Computed values

We ran PBEsol on Cd2Gd (space group Fd-3m) and found that its formation energy is -0.32 eV/atom.
When Ge8Si7C (space group R3m) is calculated with PET-OMat-S (machine-learned potential), the elastic constant C44 is 47.97 GPa, the Poisson's ratio (Hill average) is 0.218, the Vickers hardness (empirical estimate) is 7.860 GPa, the longitudinal speed of sound in a polycrystal is 6.051 km/s, the transverse speed of sound in a polycrystal is 3.634 km/s and the elastic Debye temperature is 435.2 K.
We ran PBEsol on SiO2 (silicon(IV) oxide) (space group P21/c) (remark: without LO-TO splitting) and found that its highest zone-center phonon frequency is 1236 cm-1. Experiment gives SiO2 (P42/mnm) a highest zone-centre phonon of 966.2 cm⁻¹ (Raman).
We ran PET-OMAD-S (machine-learned potential) on Nb6AlAu (space group Pm-3) and found that its lowest optical phonon at the zone centre (negative if imaginary) is 89.18 cm⁻¹.
When C16H10CdN4O2 (space group P-1) is calculated with r²SCAN0, the calculated band gap is 4.35 eV.
When SnGe5Se5Te (space group P2/m) (at p = 1 GPa) is calculated with r2SCAN, the longest distance from Te to its first shell of neighbours is 2.907 Å and the change in volume is -1.685 %.
When 21R-carborundum (strained +4.5% in shear between [1-100] and [11-20]) is calculated with PBEsol, the calculated smallest direct gap is 2.693 eV. Measurements on unstrained SiC (cubic, F-43m) find a smallest direct gap of 6.0 eV (300 K).
When Pb3Zn4S3Te4 (space group R3m) is calculated with PET-OMat-S (machine-learned potential), the formation energy is -0.42 eV/atom.